DFT results

monoclinic Cd₃Sn₄GeO₈ (Pm), pressure: 3 GPa / DFT-LDA / computed direct gap E_g,dir 0.571 eV
monoclinic SrCaMg₄O₆ (C2/m), biaxially strained by +1.5% in the (001) plane, cell otherwise fixed / DFT (PBEsol) / computed direct gap E_g,dir 3.142 eV
rhombohedral BSiSbN₄ (R3) / HSE03 / computed direct gap E_g,dir 4.015 eV
triclinic C₁₂H₁₀Cl₂ZnN₂O₄ (P1̄), using the C₁₂H₁₀Cl₂HgN₂O₄ cell parameters / DD-r2SCANH / computed direct gap E_g,dir 5.806 eV
CdTiN2 (I41/amd), on the lattice of CdHfN2 / HSE06 hybrid DFT / computed direct gap E_g,dir 1.734 eV
tetragonal AgBGeSe₄ (I4̄) / DFT (PBEsol) / computed direct gap E_g,dir 1.433 eV
trigonal ZrSb₂O₆F₂ (P3̄m1) / vdW-DF3-opt2 / computed direct gap E_g,dir 1.983 eV
monoclinic C₇H₆Cl₄N₂O₂ (Cc) / HSE06+D3 / computed direct gap E_g,dir 3.903 eV / hole effective mass (harmonic mean over directions) 5.598 m_e
triclinic C₅H₁₆N₂O₁₀P₂ (P1̄), pressure: 1 GPa / DD-PBE0 / computed direct gap E_g,dir 7.546 eV
cubic SrTiIrGa (F4̄3m) / r2SCAN meta-GGA / computed direct gap E_g,dir 1.058 eV
In2S3 (R-3c) / HSE06 hybrid DFT / computed direct gap E_g,dir 1.643 eV [expt.: In2S3 (β, I41/amd): smallest direct gap = 2.03 eV (300 K, optical)]
BiNbO4 (P-1) / HSE06 hybrid DFT / computed direct gap E_g,dir 3.822 eV [expt.: band gap = 3.36 eV (powder, diffuse reflectance)]
rhombohedral Cd₅Zn₂S₆Se (R3m), [0001] axis strained by -3%, remaining dimensions unchanged / optPBE-vdW / computed direct gap E_g,dir 1.216 eV
Be2HgZn2Se5 (R3m), -0.75% uniaxial strain along [11-20] / HSE06 hybrid DFT / computed direct gap E_g,dir 1.507 eV
rhombohedral C₅P₄ (R3c) / HSE06+D3(BJ) / computed direct gap E_g,dir 3.526 eV / hole effective mass (harmonic mean over directions) 1.237 m_e
trigonal Sn₃Ti₂SSe₉ (P3m1) / GW (G0W0@HSE06) / computed direct gap E_g,dir 1.105 eV
cubic HfSe₂ (hafnium diselenide) (Pa3̄) / rev-vdW-DF2 (remark: doubtful: the gap is so narrow that the bands may be crossed or inverted) / computed direct gap E_g,dir 0.161 eV [expt.: HfSe2 (1T, P-3m1): smallest direct gap = 2.02 eV (reflectivity)]
cubic K₂RbAsF₆ (Fm3̄m) / HSE06 hybrid DFT / computed direct gap E_g,dir 5.450 eV / median optical transition energy 12.49 eV
Cd5HgS5Te (P3m1) / M08-HX / computed direct gap E_g,dir 2.580 eV
W4SeTe7 (Pm) / HSE06@PBE / computed direct gap E_g,dir 1.202 eV
CaNbNO2 (I4/mcm) / GAM / computed direct gap E_g,dir 0.656 eV
monoclinic TaCl₃Br (C2/m) / GW (G0W0@HSE06) / computed direct gap E_g,dir 3.035 eV
rhombohedral SrLa₂HfO₆ (R3̄) / HSE06 hybrid DFT / computed direct gap E_g,dir 5.787 eV
hexagonal CaGaAsO (P6₃mc) / SCAN+rVV10 / computed direct gap E_g,dir 1.904 eV